Computed values

In4NP3 (R3m, #160), uniaxial strain ε = -1% along [1-100] / MACE-MPA-0+D3(BJ) (machine-learned potential) / volume per atom 23.0 A^3/atom
tetragonal PbTiO3 (P4mm), +1.2% biaxial strain in the (100) plane / DFT-PBE / c 4.809 Å / mass per unit volume 7.085 g/cm3 / mean NN distance 1.990 Å / shortest center-to-vertex distance in the Pb coordination polyhedron 2.481 Å / maximum distance from Pb to its first-shell neighbors 2.489 Å / perpendicular strain ε⊥ along the (100) normal -0.864 %; vs experiment: unstrained PbTiO3 (macedonite, tetragonal, P4mm): density = 7.82 g/cm³ (natural mineral); unstrained PbTiO3 (P4mm): a = 3.904, c = 4.157 Å (295 K, experimental ambient value quoted from Joseph et al.)
HfZrNb2O8 (Amm2, #38) / DFT-r2SCAN / maximum distance from Hf to its first-shell neighbors 2.380 Å
HgZnSe2 (P3m1) / PBE0 / calculated smallest direct gap 1.076 eV
MgSiAs2O8 (Amm2, #38), uniaxial strain ε = +1% along [010] / DFT-r2SCAN (remark: doubtful) / mh* (harmonic average over directions) 2.849 m_e
ordered W0.5Mo1.5N (Cm, #8) / DFT-PBE / average DOS within approximately ±0.4 eV of the Fermi level 0.617 states/eV per atom
CuGaS2 (P3m1, #156) / PET-MAD-S 1.6 (machine-learned potential) / bulk modulus 75 GPa; vs experiment: CuGaS2 (chalcopyrite, I-42d): bulk modulus = 94 GPa
BiCl3, sheet, using the YCl3 cell parameters / WC / ionization energy 7.64 eV
InGaSSe (P3m1, #156) / vdW-DF-cx (remark: doubtful: it includes the strain energy of another functional's geometry) / formation enthalpy -0.62 eV per atom
VWO5 (I4mm, #107), using the HfWO5 cell parameters / DFT-PBE / mean NN distance 1.917 Å / mean distance d_avg of the 5 nearest atoms from the V site 1.960 Å
Al4PSbAs2 (I-4, #82), biaxially strained by +1.6% in the (001) plane / revPBE+D3(BJ) / calculated band-gap energy 1.11 eV
cubic perovskite CaSnO3 / GW (G0W0@PBEsol) / calculated smallest direct gap 4.590 eV